CsTiSe2 (space group C2/c), -3% biaxial strain in the (100) plane by PBEsol+SOC → largest local spin magnetic moment μ_spin 0.820 μB, largest magnitude of the atomic orbital moment μL 0.008 μB
VTe2 (vanadium ditelluride) (space group P6_3mc), at 0.5 GPa by r²SCAN+rVV10 (remark: doubtful) → largest local spin magnetic moment μ_spin 1.582 μB
CrSiTe3 (space group R-3) by r²SCAN+rVV10 → largest local spin magnetic moment μ_spin 3.326 μB [measured: ordered moment = 2.86 μB (layered rhombohedral, single crystal, for Cr, 2 K, dc magnetization)]
PdF2-type nickel fluoride, spins parallel by PBEsol+U → largest local spin magnetic moment μ_spin 1.743 μB [measured: NiF2 (rutile with small orthorhombic distortion below TN, P42/mnm): ordered moment = 1.96 μB (single crystal, for Ni, 10 K, high-energy nonresonant magnetic x-ray diffraction)]
CoZrO3 (space group R-3) by DFT (PBEsol) → largest local spin magnetic moment μ_spin 2.493 μB
Mn2CoAl (space group F-43m) by SCAN → largest local spin magnetic moment μ_spin 3.599 μB
PbVO3 (space group P2_1/m), spins ferromagnetic by mBJ → largest local spin magnetic moment μ_spin 0.947 μB
LiMn3O6 (space group C2/m) by LDA+U → largest local spin magnetic moment μ_spin 3.815 μB
Na2CoF2Cl2 (space group C2/m), spins up-down-up-down by HSE06 hybrid DFT → largest local spin magnetic moment μ_spin 2.708 μB
MnBeSe2 (space group P-4m2), spins up-up-down by r2SCAN meta-GGA → largest local spin magnetic moment μ_spin 4.259 μB, ΔE vs. the calculation with initially parallel spins -93.67 meV per Mn atom
V2GaCl6 (space group C2/m) by rev-vdW-DF2 → largest local spin magnetic moment μ_spin 2.301 μB
FeBi2PbO6 (space group R3) by DFT (PBEsol) → largest local spin magnetic moment μ_spin 1.650 μB
CeGaO3 (cerium gallate) (space group Pm-3m) by r2SCAN meta-GGA → largest local spin magnetic moment μ_spin 0.975 μB
CuGeF4 (space group C2/c) by DFT (PBEsol) → largest local spin magnetic moment μ_spin 0.663 μB
Co2Pt (space group Cmcm), spins 90° spiral by WC → largest local spin magnetic moment μ_spin 1.580 μB, energy relative to the state initialized with parallel spins 172.1 meV per Co atom
C4H24Cl2N8NiO8Te4 (space group P-1) by HSE06 hybrid DFT → largest local spin magnetic moment μ_spin 1.411 μB
MnPdPtO6 (space group P-31c), spins alternating (0001) planes by LDA+U → largest local spin magnetic moment μ_spin 3.057 μB
CaFeTeO6 (space group P312), spins up-up-down by TASK → largest local spin magnetic moment μ_spin 3.544 μB
CaIrO3-type manganese metagermanate by LDA+U (remark: not the ground state) → largest local spin magnetic moment μ_spin 4.483 μB [measured: MnGeO3 (orthopyroxene (enstatite type), Pbca): ordered moment = 4.37 μB (for Mn, 1.1 K, first Mn sublattice, neutron diffraction)]
Mg3MnO4 (space group Cmmm) by HISS (remark: not the ground state) → largest local spin magnetic moment μ_spin 4.435 μB
Fe (iron) (space group Fm-3m), +1% uniaxial strain along [111] by PBEsol+SOC (remark: doubtful) → largest local spin magnetic moment μ_spin 0.431 μB [measured: unstrained Fe (γ (fcc)): ordered moment = 0.7 μB (for Fe, precipitates in fcc copper, 1.5-4.6 K, neutron diffraction)]
InMnGaBr6 (space group P312) by HSE06 hybrid DFT → largest local spin magnetic moment μ_spin 4.532 μB
Sr2FeCuO4 (space group C2/m) by r2SCAN meta-GGA → largest local spin magnetic moment μ_spin 2.572 μB
double perovskite strontium nickel tungstate (space group I4/m), -2% uniaxial strain along [001] by HSEsol → largest local spin magnetic moment μ_spin 1.723 μB [measured: unstrained Sr2NiWO6 (tetragonal B-site ordered double perovskite, I4/m): ordered moment = 1.9 μB (for Ni, 1.5 K, neutron powder diffraction)]
TbOF (space group R-3m) by HSE06 hybrid DFT → largest local spin magnetic moment μ_spin 5.887 μB
MnN2S2 (space group P-3m1) by rSCAN → largest local spin magnetic moment μ_spin 3.150 μB
Sr2RuFeO6 (space group C2/m), +1% uniaxial strain along [100], other dimensions held by HSE06 hybrid DFT (remark: doubtful: two programs disagree under PBEsol) → largest local spin magnetic moment μ_spin 4.149 μB, strain energy 1.138 meV/atom
Li2PbMnCl6 (space group P-1), spins up-up-down by CAM-B3LYP → largest local spin magnetic moment μ_spin 4.536 μB, ΔE vs. the calculation with initially parallel spins -0.260 meV per Mn atom
C4H12Br4CuN2 (space group C2/c), at 3 GPa by r²SCAN+D3(BJ) → largest local spin magnetic moment μ_spin 0.487 μB
MnGe7SeTe7 (space group Cm) by PBEsol0 → largest local spin magnetic moment μ_spin 4.475 μB
Y2CoCrO6 (space group R-3) by HSE06 hybrid DFT → largest local spin magnetic moment μ_spin 2.518 μB
NiCr2TiSe6 (space group R3) by MS0 → largest local spin magnetic moment μ_spin 2.920 μB